Calculated properties

According to r²SCAN, the (110) surface of zinc-blende GaN [F-43m] (6.4 Å film) has a surface formation energy of 2.00 J/m2. According to PBE, a film, in (111) orientation, of Ir2P (t ≈ 10 Å, outermost Ir atoms replaced with Rh) has a mean distance to the closest neighbouring atom of 2.400 Å, a height difference Δz between the highest and lowest atoms of 7.902 Å and a separation between a replacement atom and the closest atom in the rest of the thin film of 2.404 Å. According to r²SCAN, MgIn2HfO6(11-20) surface [P-3m1, #164] (7.0 Å slab) has a mean distance to the closest neighbouring atom of 2.032 Å, a height difference between the highest and lowest nuclei in the film of 5.581 Å and a separation of the closest pair of atoms of 1.961 Å. At the PW91 level, hcp Ge(0001) surface [P6_3/mmc, #194] (12.5 Å slab) shows an E_vac − EF of 4.39 eV. Experimentally, Ge (diamond, Fd-3m) has a work function of 5 eV. According to PBE, a neutral O vacancy (next to 1 Al and 2 Nb) in AlNbO4 [Cmmm] (under +2% of biaxial strain in the (001) plane ({001} on the underlying tetragonal axes), 24-atom cell) has an average outward relaxation of the first-neighbor shell around the defect of 0.329 Å and a maximum host-atom displacement of 0.360 Å. At the PBEsol level, B-site C (C_B) in Mo5B2Si [Fmmm, #69] (sublattice concentration 1/8) shows an a-axis lattice constant of 8.507 Å, a b-axis lattice constant of 8.480 Å, a c-axis lattice parameter of 10.95 Å, an average of the 9 shortest interatomic distances from the doping site of 2.313 Å and an atomic volume change ΔΩ/Ω0 of -0.350 %. At the PET-OMAD-S (machine-learned potential) level, B2 TiRu(1 1 0) surface [Pm-3m, #221] (4.4 Å slab) shows a surface formation energy of 2.42 J/m2. According to PBEsol, rutile SnO2(0 0 1) surface [P4_2/mnm, #136] (8.0 Å slab) has a surface formation energy of 2.06 J/m2. At the optB86b-vdW level, the (100) surface of cotunnite (PbCl2) [Pnma] (15.1 Å film) shows an IP of 5.84 eV. At the r²SCAN level, TaNbN [P4/nmm, #129] shows a formation enthalpy of -0.82 eV/atom. According to WC, AgAl [P-3m1] (remark: doubtful: it includes the strain energy of another functional's geometry) has a formation enthalpy of -0.03 eV/atom. At the PBE+D3(BJ) level, Ti-site Zr (Zr_Ti) in ordered Hf0.5Ti0.5Se2 [P-3m1, #164] (sublattice concentration 1/4) shows a near-Fermi-level density of states (DOS, window half-width ≈ 0.4 eV) of 0.210 states/eV per atom. At the PET-OMat-S (machine-learned potential) level, LiFeSSe [P3m1] shows a mean atomic volume of 21.0 Å^3/atom. At the SCAN level, the (11-20) surface of MgZnSSe [P3m1] (4.1 Å film) shows an IP of 6.61 eV. According to HSE06@PBE, ordered Mo0.5W0.5SSe [P3m1, #156] has a calculated width of the largest electronic gap close to EF of 1.150 eV and a calculated HOMO-LUMO gap of 1.150 eV. In the lab, Mo0.5W0.5SSe (alloy, P63/mmc) shows an optical gap of 1.74 eV (nanostructure, UV-Vis absorbance). According to BLYP, TiTaSi4(0 1 0) surface [Amm2, #38] (3.5 Å slab) (remark: doubtful: it includes the strain energy of another functional's geometry) has a surface formation energy of 1.38 J/m2.